Formula  Symmetry  System  Theory  Remark  Result  observed
Pb$_2$MgMoO$_6$  I4/m  -3% biaxial strain parallel to (001)  PET-OMat-S (machine-learned potential)  -  volume 12.6 Å3/atom  -
ordered Co$_2$Ge$_{0.5}$Si$_{0.5}$  P$\bar{6}$m2  -  PET-OMat-S (machine-learned potential)  -  formation energy per atom -0.22 eV atom⁻¹  -
Ru2MoNi  P2/m  -  PBEsol  -  average nearest-neighbor distance at the 14-coordinate Mo site 2.778 angstrom  -
Pd$_5$Co$_3$Ni$_2$  Cmmm  keeping the Fe$_5$Co$_3$Ni$_2$ lattice  PBE  -  density of states at the Fermi energy 1.266 states/eV per atom; spin polarisation near the Fermi level -69.55 %; largest local magnetic moment (spin contribution) 1.903 Bohr magnetons  -
A15 trivanadium silicide  -  +0.5% biaxial strain parallel to (001)  SevenNet-0 (machine-learned potential)  -  volume 13.1 Å3/atom  unstrained V3Si (Pm-3n): volume = 13.30 Å³/atom (diffraction)
SbB$_5$P$_6$  Amm2  -  PBE  -  N(E) within ~0.4 eV of E$_F$ 0.292 states/eV per atom  -
CsMn$_2$P$_2$  I4/mmm  FM spin arrangement  LDA  -  net magnetization 0.73 Bohr magnetons per atom  -
ordered Cd$_{0.75}$Zn$_{0.25}$Se$_{0.5}$Te$_{0.5}$  P3m1  -  r2SCAN  -  softest optical mode frequency at q = 0 (negative if unstable) 23.05 cm^-1  -
SnPtCo$_2$O$_4$  C2/m  (001) biaxial strain, ε$_∥$ = +1.6%, ε$_⊥$ = 0  PBE  -  theoretical band gap 0.00 eV  -
PbCdSSe  P3m1  -  PBE  -  theoretical band gap 0.59 eV  -
rhombohedral antimony  -  +2.25% biaxial strain parallel to (11$\bar{2}$0)  PBEsol  doubtful  energy difference ΔE with respect to the unstrained lattice 6.565 meV per atom  -
GaBP$_2$  P$\bar{3}$m1  -  PBEsol  -  formation energy per atom 0.20 eV atom⁻¹  -
NiSi  Pmmn  -2.25% uniaxial strain along [100]  r2SCAN  -  N(E) within ~0.2 eV of E$_F$ 0.250 states/eV per atom; avg. Fermi velocity v$_F$ 6.016 10⁵ m/s; energy difference ΔE with respect to the unstrained lattice 1.705 meV per atom; uniaxial stress (tension positive) -1.856 GPa  -
NbTaAl10  R-3  -  r2SCAN  -  volume 16.0 Å3/atom  -
indium monosulfide  P6$_3$/mmc  -  PBE+D3(BJ)  -  volume 26.4 Å3/atom  InS (Pnnm): volume = 23.29 Å³/atom (diffraction)
Hf$_3$Ge$_3$N$_8$  C2  -  PBE  -  electron effective mass m* 0.66 m_0  -
Ir$_2$Au$_2$Ga$_3$Sn$_3$  Pm  -  PET-MAD-S 1.6 (machine-learned potential)  without LO-TO splitting  top zone-centre optical mode 282 cm^-1  -
ordered PbSe$_{0.5}$Te$_{0.5}$  P4/mmm  -  HSEsol  -  theoretical band gap 0.53 eV  PbSe0.5Te0.5 (alloy, Fm-3m): band gap = 0.3 eV (300 K, optical gap)
ordered Ge$_{0.25}$Si$_{0.75}$O$_2$  C2  -  HSE03  -  theoretical band gap 6.11 eV  -
WReS4  P-6m2  at 6 GPa  rev-vdW-DF2  -  N(E) within ~0.2 eV of E$_F$ 0.503 states/eV per atom; largest local magnetic moment (spin contribution) 0.000 Bohr magnetons  -
Ca$_2$PbSn$_5$  Pmmm  strained +4.5% in shear between [100] and [001]  PBE  -  N(E) within ~0.2 eV of E$_F$ 0.360 states/eV per atom  -
GaBS$_2$  P$\bar{6}$m2  +2.4% biaxial strain parallel to (0001)  rev-vdW-DF2  -  out-of-plane strain ε$_⊥$ for the (0001) orientation -0.797 %  -
TiTaWCo9  P3m1  -2.4% uniaxial strain along [0001]  PBEsol  -  N(E) within ~0.4 eV of E$_F$ 1.054 states/eV per atom; energy difference ΔE with respect to the unstrained lattice 10.22 meV per atom; uniaxial stress (tension positive) -12.06 GPa  -
Cu2CdWO4 (copper cadmium tungsten oxide)  I4mm, No. 107  at 4 gigapascals  PBEsol  -  volume 14.5 Å3/atom  -
BaFe$_7$O$_9$  Pmm2  -  PBE+U  -  largest local magnetic moment (spin contribution) 4.200 Bohr magnetons  -
ordered Ga$_{0.5}$Al$_{0.5}$Sb  R3m  -  WC  -  theoretical band gap 0.25 eV  -
CdMnO$_2$  C2/m  -  PBE  -  unit-cell edge length a 5.660 angstrom; b-axis lattice constant 3.229 angstrom; c lattice constant 5.756 angstrom; density 6.702 g cm⁻³; mean nearest-neighbour (NN) spacing 2.244 angstrom; conventional unit cell angle β 110.1 degrees  -
ordered ZnS$_{0.4}$Se$_{0.4}$Te$_{0.2}$  R3m  -  PBE  -  formation energy per atom -0.65 eV atom⁻¹  -
SnHfSi$_2$O$_8$  P3m1  -  PBE0@PBE  -  theoretical band gap 5.57 eV  -
β-LiVAsO5  -  [100] axis strained by +1.5%, remaining dimensions unchanged  PBE  -  theoretical band gap 0.44 eV  -
InAlN2  P3m1  -  PBE  -  unit-cell edge length a 3.340 angstrom; c lattice constant 16.44 angstrom; density 5.327 g cm⁻³; mean nearest-neighbour (NN) spacing 1.980 angstrom  -
strontium zirconate  Amm2  -  rigid-ion Morse (force field)  -  energy difference ΔE with respect to the Pm$\bar{3}$m phase 0.00 meV per atom  -